First-principles data

At the DFT (PBEsol) level, LaNi4Cu in P-6m2 (+0.5% uniaxial strain along [0001]) shows a density of states within about 0.2 eV of the Fermi level of 0.955 states/eV per atom, a spin polarisation near the Fermi level of -26.65 %, a largest spin moment on one atom of 0.145 μB, an energy relative to the unstrained cell of 0.264 meV/atom and a uniaxial stress, positive in tension of 1.008 GPa.
At the EAM (force field) level, the Ta-Mo compound Ta2Mo in P-3m1, No. 164 shows a shear modulus (Hill average) of 86.52 GPa, a Young's modulus (Hill average) of 229.3 GPa, an elastic constant C11 of 341.0 GPa, an elastic constant C12 of 161.2 GPa, an elastic constant C13 of 152.5 GPa and an elastic constant C33 of 350.3 GPa.
According to DFT-LDA, Sn3P4 (tin phosphide) in P6_3/m, No. 176 (remark: without LO-TO splitting) has a highest zone-center phonon frequency of 379 cm⁻¹.
According to DFT (PBEsol), SiGe2N4 in P2_1/m, No. 11 ([001]–[010] shear strain: +6.75%) has a calculated smallest direct gap of 2.777 eV.
According to DFT (PBE), La4BiSb (lanthanum bismuth antimonide) in Cmcm, No. 63 has a density of 7.281 g/cm³, a mean distance to the nearest neighbour of 3.349 Å, a lattice constant a of 6.625 Å, a lattice constant b of 18.41 Å and a lattice constant c of 6.628 Å.
At the r2SCAN meta-GGA level, Pd3Al7 in Im-3m shows a density of states within about 0.4 eV of the Fermi level of 0.222 states/eV per atom.
According to optB88-vdW, mu-Ta7Co6 ([0001]–[11-20] shear strain: +2.25%) has a density of states within about 0.4 eV of the Fermi level of 1.012 states/eV per atom.
According to PBE+D3(BJ), 2H-SnS2 in P-3m1, No. 164 has a volume of 23 Å³ per atom.
According to DFT (PBE), wurtzite MgTe in P6_3mc, No. 186 (external pressure of 6 GPa) has a volume of 30 Å³ per atom. Experimentally, MgTe (P63mc) at ambient pressure has a volume of 33.00 Å³/atom (diffraction).
At the Stillinger-Weber (force field) level, CdHgSSe in R3m (+1.6% uniaxial strain along [0001]) shows an energy relative to the unstrained cell of 1.713 meV/atom and a uniaxial stress, positive in tension of 1.307 GPa.
According to DFT (PBE), ZnGePAs in I2_12_12_1, No. 24 (uniaxial strain ∥ [010]: -2%) has a lattice constant a of 5.631 Å, a lattice constant b of 5.530 Å, a lattice constant c of 11.19 Å, a density of 4.648 g/cm³, a mean distance to the nearest neighbour of 2.399 Å and a shortest distance from Ge to its first shell of neighbours of 2.379 Å.
According to optB86b-vdW, WMo3S8 (tungsten molybdenum sulfide) in Pmm2, No. 25 ((010) plane strained biaxially by +1%) has a mean electron effective mass of 0.64 electron masses.
At the r2SCAN meta-GGA level, ScAlN2 in P3m1 shows a formation energy of -1.7 eV per atom.
According to SevenNet-0 (machine-learned potential), θ-TaN (+3% biaxial strain in (0001), no Poisson relaxation) (remark: without LO-TO splitting) has a highest zone-center phonon frequency of 457 cm⁻¹.
At the RPBE level, Pb2MnVO6 (lead manganese vanadium oxide) in Pmm2, No. 25 shows a density of states within about 0.2 eV of the Fermi level of 0.204 states/eV per atom, a spin polarisation near the Fermi level of 13.35 % and a largest spin moment on one atom of 3.309 μB.
At the revPBE+D3(BJ) level, ZnO (zinc oxide) (uniaxial strain ∥ [0001]: +1%) shows an energy relative to the unstrained cell of 0.455 meV/atom and a uniaxial stress, positive in tension of 1.560 GPa.
At the RPBE level, a sheet of NiTe (nickel telluride) (in-plane ε_xx = ε_yy = +2.4%) shows a density of states within about 0.2 eV of the Fermi level of 0.918 states/eV per atom.
According to r2SCAN meta-GGA, PbGe3Se4 in Cm, No. 8 (remark: doubtful) has a hole mass (harmonic mean over directions) of 0.139 m_e.
At the DFT (PBE) level, wurtzite LiBr shows a lowest optical phonon at the zone centre (negative if imaginary) of 45.75 cm⁻¹.
At the optB88-vdW level, SbB5N6 in R32, No. 155 (remark: doubtful) shows a density of states within about 0.4 eV of the Fermi level of 0.345 states/eV per atom.
At the SevenNet-0 (machine-learned potential) level, alpha-Ti in P63/mmc shows a volume of 17 Å³ per atom. As measured, it has a volume of 17.66 Å³/atom (diffraction).
According to DFT (PBE), MgCdZn2Se4 in Pm has a calculated band gap of 1.2 eV.
According to r2SCAN+D3(BJ), wurtzite InN in P63mc has a volume of 15 Å³ per atom. In the lab, InN (P63mc) shows a volume of 15.39 Å³/atom (diffraction).
At the HSE06 hybrid DFT level, GaIn5N6 in P3m1 (+2.4% uniaxial strain along [0001]) shows a calculated band gap of 0.7 eV.
At the DFT (PBEsol) level, orthorhombic PbCrO4 shows a formation energy of -1.7 eV per atom. Experimentally, PbCrO4 (P21/c) has a formation enthalpy of -930.9 kJ/mol (298.15 K).
According to r2SCAN meta-GGA, GeSi9 in R3m has a calculated band gap of 0.8 eV.
At the rev-vdW-DF2 level, Re4SeTe7 in P3m1 shows a density of 9.422 g/cm³, a mean distance to the nearest neighbour of 2.675 Å, a lattice constant a of 3.631 Å, a lattice constant c of 26.50 Å and a mean distance from the Re site to its 6 nearest neighbours of 2.682 Å.
According to DFT (PBEsol), Hf3ZrO8 (hafnium zirconium oxide) in P-42m, No. 111 ((001) plane strained biaxially by +2%) (remark: without LO-TO splitting) has a highest zone-center phonon frequency of 685 cm⁻¹.
According to DFT (PBEsol), Ba2ZrPbO6 in Fm-3m (+1% biaxial strain in the (111) plane) has a lattice constant a of 8.483 Å, a density of 7.280 g/cm³, a mean distance to the nearest neighbour of 2.267 Å, a shortest distance from Ba to its first shell of neighbours of 2.977 Å, a longest distance from Ba to its first shell of neighbours of 3.017 Å and a strain normal to the (111) plane of -0.776 %.
According to MACE-MPA-0 (machine-learned potential), Ti3AlN4 (titanium aluminum nitride) in R-3m, No. 166 (remark: without LO-TO splitting) has a highest zone-center phonon frequency of 713 cm⁻¹.
According to DFT (PBE), the Lu-Ni-Cd compound Lu4NiCd in F-43m, No. 216 has a formation energy of -0.3 eV per atom.
According to PBEsol+D3, delafossite CuAlO2 in R-3m, No. 166 has an elastic constant C33 of 579.4 GPa, an elastic constant C44 of 23.93 GPa, a Poisson's ratio (Hill average) of 0.325, a longitudinal speed of sound in a polycrystal of 7.315 km/s, a transverse speed of sound in a polycrystal of 3.722 km/s and an elastic Debye temperature of 580.5 K.